Calculated properties

1. Sr2PbZrO6 [Fm-3m]: SevenNet-0 (machine-learned potential) cell volume per atom 15.2 Å3/atom
2. Mn$_2$Co$_3$Ni$_3$ [P-4m2, No. 115], +2% uniaxial strain along [001]: GGA-PBE cell volume per atom 11.2 Å3/atom
3. GaAlO$_3$ [R-3, No. 148], -2% uniaxial strain along [11-20]: GGA-PBE cell volume per atom 9.3 Å3/atom
4. SnSSe [Cm, No. 8]: PBE+D3(BJ) cell volume per atom 24.1 Å3/atom
5. hexagonal BN, at 1 GPa: GFN1-xTB (tight binding) cell volume per atom 8.6 Å3/atom [experiment: BN (P63/mmc) at ambient pressure: volume = 9.04 Å³/atom (diffraction)]
6. AuGa$_2$ [Fm-3m, No. 225]: MACE-MPA-0 (machine-learned potential) cell volume per atom 19.9 Å3/atom [experiment: volume = 18.57 Å³/atom (diffraction)]
7. ordered MgBr$_{1.5}$I$_{0.5}$ [P3m1, No. 156], at 2 GPa: PBE+D3(BJ) cell volume per atom 25.9 Å3/atom
8. Cd$_5$ZnSSe$_5$ [Cm, No. 8]: PET-OMat-S (machine-learned potential) cell volume per atom 28.2 Å3/atom
9. IrCoGeSi [P2$_1$, No. 4], +2% uniaxial strain along [001]: r²SCAN cell volume per atom 13.0 Å3/atom
10. Pd$_2$NiGa [Pmm2, No. 25]: DFT-LDA cell volume per atom 13.1 Å3/atom
11. HfTi2N3 [I4/mmm], +1.2% biaxial strain in the (100) plane: SevenNet-0 (machine-learned potential) cell volume per atom 10.6 Å3/atom
12. HfNi2Si2 [I4/mmm]: GGA-PBE cell volume per atom 13.6 Å3/atom
13. Ru$_5$Pt [P-6m2, No. 187], +0.75% biaxial strain in the (0001) plane: PET-OMAD-S (machine-learned potential) cell volume per atom 13.7 Å3/atom
14. cubic perovskite PbTiO$_3$, at 4 GPa: GGA-PBE cell volume per atom 12.2 Å3/atom [experiment: PbTiO3 (P4mm) at ambient pressure: volume = 12.67 Å³/atom (158 K, diffraction)]
15. La$_5$AgPb$_3$ [P6$_3$/mcm, No. 193], +0.8% biaxial strain in the (10-10) plane: MACE-MPA-0 (machine-learned potential) cell volume per atom 33.0 Å3/atom
16. cubic K$_2$ReBr$_6$: GGA-PBE (remark: not the ground state) cell volume per atom 33.5 Å3/atom [experiment: volume = 31.65 Å³/atom (diffraction)]
17. Ga3NPAs [P3m1]: GGA-PBEsol cell volume per atom 17.9 Å3/atom
18. ordered Ge$_{0.25}$Si$_{0.75}$ [C2/m, No. 12], +0.75% uniaxial strain along [100]: GGA-PBE cell volume per atom 21.4 Å3/atom
19. NaYPd$_{10}$ [P6/mmm, No. 191], -0.8% uniaxial strain along [0001]: SevenNet-l3i5 (machine-learned potential) cell volume per atom 18.3 Å3/atom
20. La$_3$CrO$_6$ [Cmc2$_1$, No. 36]: PBE+U cell volume per atom 16.2 Å3/atom
21. NbMoN$_2$ [P3m1, No. 156]: PET-OMat-S (machine-learned potential) cell volume per atom 12.7 Å3/atom
22. Mg14AlSb [P-6m2]: optB88-vdW cell volume per atom 22.4 Å3/atom
23. Mg$_2$CdZnO$_4$ [P3m1, No. 156], P3m1 order with 40% unlike pairs: GGA-PBE cell volume per atom 13.4 Å3/atom
24. LiAgNb$_2$O$_6$ [R3, No. 146]: WC cell volume per atom 12.2 Å3/atom